compound, symmetry, system, theory, volume [Å³ per atom], experimental value
hafnium titanate (HfTiO₄), "P4/nbm, No. 125", initial structure: P4/nbm, MACE-MPA-0+D3(BJ) (machine-learned potential), 10.4, -
R8 germanium, -, "biaxial ε∥ = -2.25%, (112̄0) plane", PBEsol, 20.0, "unstrained Ge (Fd-3m): volume 22.63 Å³/atom (298 K, diffraction)"